First-principles data

PET-OMat-S (machine-learned potential) run on AgBiS₂ (silver bismuth sulfide) (space group No. 166) finished: atomic volume = 22.6 Å³/atom [lab value: AgBiS2 (P-3m1): volume = 22.79 Å³/atom (diffraction)]
HSE06@PBE run on SnO (space group Pmn21), sheet, 3 layers finished: valence band maximum below the vacuum level = 5.59 eV [lab value: SnO (P4/nmm): ionisation energy = 4.65 eV (film, p-type, measured in air, photoelectron spectroscopy in air)]
DFT-r2SCAN run on bct tin (space group No. 139), In at a substitutional site (In_Sn), 1 in 32 (remark: doubtful: it includes the strain energy of another functional's geometry) finished: substitutional energy = 0.00 eV
r2SCAN+rVV10 run on W₂MoCrN₄ (space group No. 164), neutral W vacancy (V_W), 32-atom cell (remark: doubtful: the cells may be in different spin or electronic states, so their differences needn't come from the stated change) finished: net spin magnetization integrated over the cell = 11.67 μB
DFT-PBE run on TiRuSi, (001) slab, about 7 Å thick (on the ordered crystal's own axes), with C for the outermost Si finished: density of states within about 0.2 eV of the Fermi energy = 0.704 states/eV per atom
DFT-PBE run on tetragonal zirconium oxysulfide, Sc dopant on a Zr site (Sc_Zr), 1 in 8 (remark: doubtful: it includes the strain energy of another functional's geometry) finished: substitutional energy = 0.91 eV
HSE06@PBE run on InSe (space group R3m), sheet, 2 layers finished: electron affinity (EA) = 4.33 eV [lab value: InSe (layered, R3m): electron affinity = 4.45 eV (few layers)]
SevenNet-0+D3(BJ) (machine-learned potential) run on ZrSiTe (space group P4/nmm), P substituting for Te, 1 in 16 finished: substitutional energy = 0.16 eV
MACE-MPA-0 (machine-learned potential) run on palladinite (palladium(II) oxide), neutral native Pd interstitial (Pdᵢ), 32-atom cell, Pd-rich finished: E_form = 2.06 eV
DFT-PBEsol run on ordered In₀.₄Ga₀.₆As (space group No. 160), (112̄0)-oriented surface, 8.2 Å film finished: electron affinity (EA) = 3.97 eV
DFT-r2SCAN run on WMoGe2Si2 (space group P4mm) finished: density of states within about 0.2 eV of the Fermi energy = 0.106 states/eV per atom
DFT-PBEsol run on Ti₂Ag (space group No. 139), (001)-oriented surface, 12.1 Å film (remark: doubtful: it includes the strain energy of another functional's geometry) finished: γ_surf = 2.97 J/m^2
DFT-r2SCAN run on BaSc4Si3 (space group P4/mmm), neutral Si interstitial, 32-atom cell, from the pure elements finished: E_form = -1.13 eV
DFT-PBE run on NbSiC₂ (space group No. 160), (112̄0)-oriented surface, 6.4 Å film (remark: doubtful: the gap is so narrow that the bands may be crossed or inverted) finished: calculated E_gap = 0.05 eV
DFT-PBEsol run on ordered Cd₀.₅Zn₀.₅Se (space group No. 160), (112̄0)-oriented surface, 6.2 Å film finished: electron affinity (EA) = 4.00 eV
HSE06@PBE run on GaAl₂As₂P (space group No. 8), (010)-oriented surface, 4.0 Å film finished: calculated direct gap E_g,dir = 2.799 eV